TiB [Pnma] by vdW-DF2 → lattice constant a 6.192 Å, lattice constant b 3.072 Å, lattice constant c 4.625 Å; vs lab value: a = 6.12, b = 3.06, c = 4.56 Å (diffraction, on the paper's own axes)
gamma-Sn3N4 by BEEF-vdW → lattice constant a 9.161 Å; vs lab value: a = 9.037 Å (γ, spinel)
Tl2TeI6 [P2_1/c] by OFR2 → lattice constant a 7.664 Å, lattice constant b 8.359 Å, lattice constant c 13.439 Å, cell angle β 124.05 degrees; vs lab value: a = 7.765, b = 8.174, c = 13.756 Å (X-ray powder diffraction, on the paper's own axes)
sphalerite-type CuF by BLYP → lattice constant a 4.948 Å
perovskite YTiO3 [Pnma] by vdW-DF3-opt2 → lattice constant a 5.677 Å, lattice constant b 7.608 Å, lattice constant c 5.296 Å; vs lab value: a = 5.69, b = 7.583, c = 5.318 Å (orthorhombic perovskite (GdFeO3-type), single crystal, 20 K, Pnma setting, synchrotron single-crystal X-ray diffraction, on the paper's own axes)
MnPS3 [C2/m] by optB86b-vdW → lattice constant a 6.005 Å, lattice constant b 10.413 Å, lattice constant c 6.726 Å, cell angle β 107.12 degrees; vs lab value: a = 6.083, b = 10.534, c = 6.801 Å (powder XRD refinement, on the paper's own axes)
ε-TeI4 by PBE+D3 → lattice constant a 16.788 Å, lattice constant c 11.678 Å; vs lab value: a = 16.12, c = 11.2 Å (tetragonal, X-ray diffraction)
Ru3Sn7 [Im-3m] by SCAN → lattice constant a 9.352 Å; vs lab value: a = 9.351 Å (Ir3Sn7 type (D8f))
Ba3Ho2P4S16 [Pbcn] by r²SCAN → lattice constant a 19.261 Å, lattice constant b 10.336 Å, lattice constant c 12.676 Å; vs lab value: a = 19.088, b = 10.248, c = 12.565 Å (293 K, diffraction, on the paper's own axes)
AlO(OH) [Pmn2_1] by vdW-DF-cx → lattice constant a 2.847 Å, lattice constant b 4.219 Å, lattice constant c 4.725 Å; vs lab value: a = 2.83 Å (single crystal, 295 K, single-crystal X-ray diffraction, on the paper's own axes)
W5B21 [P6_3/m] by PBE0 → lattice constant a 8.946 Å, lattice constant c 6.323 Å
alpha-Ta2C [P-3m1] by rev-vdW-DF2 → lattice constant a 3.109 Å, lattice constant c 4.941 Å; vs lab value: a = 3.105, c = 4.944 Å (hcp)